Crystal  Symmetry  System  Method  Remark  Result  experiment
monoclinic Ge2Mg2PSb3  C2  -  r2SCAN+D3(BJ)  -  E_form -0.2 eV/atom  -
Sn3CGe2  I-4m2  -  HSE06  without LO-TO splitting  highest optical phonon frequency at Γ 466 cm-1  -
orthorhombic O7TaY3  C222_1  -  PBEsol  -  average volume per atom 13 Å³ per atom  volume = 13.17 Å³/atom (diffraction)
tetragonal EuIO4Sb2  P4/mmm  -  LDA+U+SOC  -  magnetization M 0.7 μ_B/atom  -
orthorhombic Br4CdNa2  Cmmm  -  MACE-MPA-0 (machine-learned potential)  -  average volume per atom 31 Å³ per atom  -
monoclinic F8SrY2  C2/m  [001] axis strained uniaxially by -1.5%  HISS  -  computed lowest direct bandgap 10.62 eV  -
monoclinic AlAs2In2Sb  Cm  -  PET-OMat-S (machine-learned potential)  -  min. optical phonon freq. at Γ (imag. as negative) 47.41 cm-1; average κL at 300 K 10.58 W/m·K; average κL at 300 K (isotopically pure) 10.62 W/m·K  -
orthorhombic ReRh2  Cmcm  -2% (010) biaxial strain  r2SCAN  without LO-TO splitting  highest optical phonon frequency at Γ 286 cm-1  -
tetragonal Ag2O2Sr  I4_1/amd  -  SevenNet-l3i5 (machine-learned potential)  -  E_form -1.2 eV/atom  -
trigonal Hf3SSe2Te3  P3m1  -3% (0001) biaxial strain  HSE06+D3(BJ)  doubtful  strain energy 18.31 meV atom⁻¹  -
trigonal N4RuTiV2  P3m1  -  PET-OMat-S (machine-learned potential)  -  bulk modulus 237 GPa  -
SrCaMgAsSb  Cmc21  -  LDA  doubtful: it includes the strain energy of another functional's geometry  E_form -1.1 eV/atom  -
Pt  Fm-3m  +2% uniaxial strain along [111]  HSE06  -  computed Eg 0.0 eV  unstrained Pt (Fm-3m): band gap = 0 eV (a metal, no gap)
tetragonal Cd4Cu  I4/mmm  -  HSE06  -  computed Eg 0.0 eV  -
chi-Co3W  -  (10-10) plane strained biaxially by +3%, remaining dimensions unchanged  EAM (force field)  -  strain energy -47.27 meV atom⁻¹; average in-plane stress (tensile positive) 3.448 GPa  -
monoclinic C4Ta3Ti2V  C2  -  r2SCAN  -  E_form -0.8 eV/atom  -
monoclinic MoSi2V  P2/m  -  PET-OMAD-S (machine-learned potential)  -  bulk modulus 192 GPa  -
orthorhombic AsP2TeY4  Cmmm  -  MACE-MPA-0 (machine-learned potential)  -  min. optical phonon freq. at Γ (imag. as negative) 80.20 cm-1  -
rhombohedral Pb5S2Se3  R3m  -  HSE06  -  CBM effective mass 0.43 m_0  -
tetragonal AsB4PSb2  I-42m  -  HSE12  -  computed lowest direct bandgap 1.581 eV  -
cubic perovskite BaO3Si  -  -  r2SCAN  -  average volume per atom 11 Å³ per atom  -
cubic CuTi3  Pm-3n  -  r2SCAN  -  electron-phonon coupling parameter 0.594; electron mean free path (EMFP) at 300 K 2.494 nm  -
AgHg2InSe3S  Cm  -  PBEsol  -  min. optical phonon freq. at Γ (imag. as negative) 24.51 cm-1  -
tetragonal MoO8Sr2W  I-4  -  r2SCAN  -  average volume per atom 15 Å³ per atom  -
monoclinic Cu2In2SSe4Zn  Cm  -  PBEsol  -  min. optical phonon freq. at Γ (imag. as negative) 40.88 cm-1  -
Li4AgI5  R3m  -  PET-OMat-S (machine-learned potential)  -  bulk modulus 16 GPa  -
rhombohedral As2Bi2STe5  R3m  using the Bi2Sb2STe5 cell parameters  r2SCAN+rVV10  -  min. optical phonon freq. at Γ (imag. as negative) -28.15 cm-1  -
ZrTi2Si6  C222  -  PET-MAD-S 1.6 (machine-learned potential)  -  E_form -0.5 eV/atom  -
monoclinic Ge2P3SbZn2  C2  -  PBEsol  without LO-TO splitting  highest optical phonon frequency at Γ 366 cm-1  -
orthorhombic CsPSSe2  Immm  [100] axis strained uniaxially by -0.8%  r2SCAN+SOC  -  average volume per atom 34 Å³ per atom  -
trigonal Cd3S4Te2Zn3  P3m1  -  OFR2  -  CBM effective mass 0.13 m_0  -
Li2ZnGeS2Se2  C2  -  PBEsol  doubtful  CBM effective mass 0.22 m_0  -